Computed values

Calculations on rock-salt NaI with PET-OMat, harmonic, on a structure that the potential relaxed and DFT didn't (remark: without LO-TO splitting) yield a top optical phonon of 101 cm⁻¹. Experimentally, NaI (Fm-3m) has a highest zone-centre phonon of 115 cm⁻¹ (film, far-infrared transmission).
With LAK, we obtain for spinel ZnGa2O4 (remark: without LO-TO splitting) a top optical phonon of 701 cm⁻¹. Measurements on it find a highest zone-centre phonon of 706 cm⁻¹ (powder, Raman).
Calculations on CoTiO3 in R-3 with revPBE (remark: without LO-TO splitting) yield a top optical phonon of 629 cm⁻¹. Experiment gives it a highest zone-centre phonon of 693 cm⁻¹ (ilmenite, single crystal, 300 K, polarized Raman scattering).
With r2SCAN0, we obtain for tarapacaite (K2CrO4) (remark: without LO-TO splitting) a top optical phonon of 1021 cm⁻¹.
Calculations on tetragonal TbPO4 with B3LYP (remark: without LO-TO splitting) yield a top optical phonon of 1043 cm⁻¹. As measured, it has a highest zone-centre phonon of 1048 cm⁻¹ (295 K, micro-Raman).
Calculations on spinel LiTi2O4 in Fd-3m with BLYP (remark: without LO-TO splitting) yield a top optical phonon of 608 cm⁻¹. Measurements on LiTi2O4 (Fd-3m) find a highest zone-centre phonon of 625.4 cm⁻¹ (film, 294 K, polarised Raman scattering).
With HSEsol, we obtain for YbTe in Fm-3m, #225 (remark: without LO-TO splitting) a top optical phonon of 110 cm⁻¹. Experiment gives YbTe (Fm-3m) a zone-centre TO phonon of 98 cm⁻¹ (IR).
With B3LYP, we obtain for perovskite KCoF3 (remark: without LO-TO splitting) a top optical phonon of 399 cm⁻¹. Measurements on it find a highest zone-centre phonon of 422.9 cm⁻¹ (infrared reflectivity fit).
With PBE+D3, we obtain for chalcopyrite CuGaS2 (remark: without LO-TO splitting) a top optical phonon of 359 cm⁻¹. Measurements on it find a highest zone-centre phonon of 372 cm⁻¹ (chalcopyrite, Raman spectroscopy).
Calculations on ZrSiS in P4/nmm, #129 with HSE06+D3 (remark: without LO-TO splitting) yield a top optical phonon of 372 cm⁻¹. In the lab, it shows a highest zone-centre phonon of 347 cm⁻¹ (tetragonal PbFCl-type, single crystal, 300 K, Raman spectroscopy).
Calculations on B1 LiCl with vdW-DF2 (remark: without LO-TO splitting) yield a top optical phonon of 145 cm⁻¹. Experimentally, LiCl (Fm-3m) has a highest zone-centre phonon of 201 cm⁻¹ (film, far-infrared transmission).
Calculations on 2H-SnS2 in P-3m1 with DFT (r2SCAN) (remark: without LO-TO splitting) yield a top optical phonon of 345 cm⁻¹. In experiments on SnS2 (P-3m1), the highest zone-centre phonon is 339 cm⁻¹ (single crystal, room-temperature far-infrared reflectivity).